[HSE] ScPtIn [P-62m]: cell volume per atom = 19.4 A^3/atom
[r2SCAN+D3(BJ)] LaBr2 [R3m, rhombohedral], ε_biax = +1.2% in the (0001) plane: cell volume per atom = 34.3 A^3/atom; vs experiment: unstrained LaBr2 (P63/mmc): volume 33.71 Å³/atom (diffraction)
[MACE-MPA-0+D3(BJ) (machine-learned potential)] AlCl2I [C2/m, monoclinic]: cell volume per atom = 34.0 A^3/atom
[mBEEF] ZrPdNiGa [F-43m, cubic]: cell volume per atom = 15.2 A^3/atom